1. hexagonal Pr2O3: a symmetry test for piezoelectricity absolute value of the piezoelectric charge constant d33 along the c axis 0.0 pC/N, highest piezoelectric coupling k² for thickness-longitudinal vibration 0.0 %, maximum longitudinal piezoelectric coefficient d33 0.0 pC/N, highest longitudinal piezoelectric stress constant 0.00 C m⁻², largest thin-film transverse piezoelectric coefficient e31,f 0.00 C m⁻², piezoelectric voltage coefficient g33 along the direction of its maximum 0 mV m/N
2. sodium magnesium fluoride Na2MgF4 (space group Pbam, No. 55): r²SCAN ion-clamped dielectric constant 1.85, frequency of the lowest-lying optic mode at the zone centre 97 cm^-1, highest phonon frequency at Γ with the non-analytical term correction 577 cm^-1, combined spectral width of the hyperbolic regions 319 cm^-1, frequency of the softest polar mode 97 cm^-1
3. Nb3O2Cl5 (space group Pnnm, No. 58): r2SCAN+rVV10 computed Kane parameter Ep for the transition across the lowest direct bandgap 0.00 eV
4. sodium indium oxide NaInO2 (space group R-3m, No. 166): r2SCAN+rVV10 electron density-of-states effective mass 0.30 m_0, m*e along the lightest axis 0.29 m_0, maximum directional electron effective mass 0.35 m_0, splitting between the lowest and next conduction bands at the conduction band minimum 3.96 eV, m*_DOS,h 9.77 m_0, mh* along the lightest direction 2.16 m_0
5. Cu4TiTe4 (space group P-43m): r²SCAN atomic volume 23.8 Å^3/atom
6. yttrium indium oxide YInO3 (space group R3c, No. 161): r²SCAN (remark: without LO-TO splitting) top zone-centre optical mode 595 cm^-1; vs experiment: YInO3 (P63cm): highest zone-centre phonon 611 cm⁻¹ (powder, 295 K, Raman)
7. TlPb2SbS4 (space group Cm): r²SCAN formation energy from the elements -0.52 eV atom⁻¹
8. CsLiCrO4 (space group F-43m): HSE06 computed bandgap energy 4.37 eV
9. Zr6FeAl2 (space group P-62m): PBEsol, at 300 K with vibrations PBEsol volume at room temperature including vibrational effects 19.67 Å^3/atom; vs experiment: volume 20.29 Å³/atom (diffraction)
10. Sc-Pt-Sn compound ScPt2Sn (space group Fm-3m, No. 225), compare: mixture: BEEF-vdW energy of formation ΔEf at the BEEF-vdW level -0.877 eV atom⁻¹, BEEF-vdW ensemble spread in E_form 0.081 eV atom⁻¹, uncertainty in the energy above the competing-phase mixture 64 meV/atom, fraction of ensemble samples in which its formation from the competing phases is energetically favourable 37 %
11. HTeO2Cl (space group P2_12_12_1, No. 19): r2SCAN+D4 magnetic moment 0.00 μB per atom
12. Sr3SiO5 (space group P4/ncc): r²SCAN formation energy from the elements -3.22 eV atom⁻¹
13. defect pyrochlore AgSbO3: r²SCAN atomic volume 13.6 Å^3/atom; vs experiment: volume 13.44 Å³/atom (298 K, diffraction)
14. B20 RuGe: r²SCAN magnetic moment 0.00 μB per atom
15. Cu2In3Sn (space group Fmm2): r²SCAN computed bandgap energy 0.00 eV
16. BiFeO3 (space group R3c): LDA magnetic moment 0.00 μB per atom; vs experiment: BiFeO3 (perovskite): saturation moment per atom 0.01 μB (in a saturating field, 5 K, weak ferromagnetism of canted antiferromagnet, epitaxial film, SQUID magnetometry)